formula; space group; measured; functional; average volume per atom [Å3/atom]
Li3N; P6/mmm; volume = 11.36 Å³/atom (diffraction); PET-MAD-S 1.6 (machine-learned potential); 10.9
SnSe2 (stannic selenide); I-42d; SnSe2 (P-3m1): volume = 25.74 Å³/atom (diffraction); PBEsol; 30.1
Mg2ZnCd3O6; Cm; -; MACE-MPA-0 (machine-learned potential); 14.5
Li4Zn3CdP4; P-43m; -; PET-OMAD-S+D3(BJ) (machine-learned potential); 15.3
Ba2CaTa3O9; P-3m1; -; SevenNet-l3i5 (machine-learned potential); 13.8
MnCoP; P-62m; MnCoP (Pnma): volume = 11.68 Å³/atom (diffraction); PBEsol; 10.8
LiRh; P-6m2; -; PBEsol; 13.1
Y5Sc3In4N12; I-4m2; -; MACE-MPA-0+D3(BJ) (machine-learned potential); 13.1
ordered Ge0.5Si0.5C; P3m1; -; MACE-MPA-0 (machine-learned potential); 11.5
SnS (stannous sulfide); Pnma; volume = 24.54 Å³/atom (diffraction); AM05; 23.7
zinc-blende gallium mononitride; -; GaN (P63mc): volume = 11.52 Å³/atom (diffraction); PET-OMAD-S (machine-learned potential); 11.4
AgCu3O2; R-3m; -; MACE-MPA-0 (machine-learned potential); 14.5
HfTe2; P-3m1; -; PBE+D3(BJ); 28.5
CsCrS2; R-3m; -; PET-OMat-S (machine-learned potential); 23.3
YV6Sn6; P6/mmm; -; PET-OMAD-S (machine-learned potential); 18.0
CaLi2; I4_1/amd; CaLi2 (Fd-3m): volume = 28.94 Å³/atom (diffraction); PBEsol; 27.1
HfZrN2O; Cm; -; PBEsol; 11.8
Si4Ge3C; P-43m; -; PBEsol; 17.9
WZ indium monophosphide; -; InP (F-43m): volume = 25.27 Å³/atom (diffraction); PBEsol; 25.3
Cd4Hg4TeS3Se4; R3m; -; PBE; 29.9
Ni2MnGa; I4/mmm; -; SevenNet-l3i5 (machine-learned potential); 12.1
Cs2Pb2I5Br; I4/mmm; -; SCAN; 48.5
Ga2AlPAs2; Imm2; -; PBE; 22.7
GaBSb2; P3m1; -; PBEsol; 22.8
Pd2AuSn2; P3m1; -; PET-MAD-S 1.6 (machine-learned potential); 19.6
L10 PdPt; -; -; SevenNet-0 (machine-learned potential); 15.6
TiTaC2; P4/mmm; -; r2SCAN; 10.7
Cs2S3; Cmc21; volume = 34.21 Å³/atom (diffraction); PET-MAD-S 1.6 (machine-learned potential); 34.8
MnP-type tungsten monophosphide; -; volume = 14.39 Å³/atom (diffraction); PBEsol; 14.3
HfWCo2Si2; Pmc2_1; -; PBE; 13.4
SrN2 (strontium pernitride); I4/mmm; -; LDA; 14.3
Ba2CaPbTi4O12; I4mm; -; SevenNet-0 (machine-learned potential); 13.2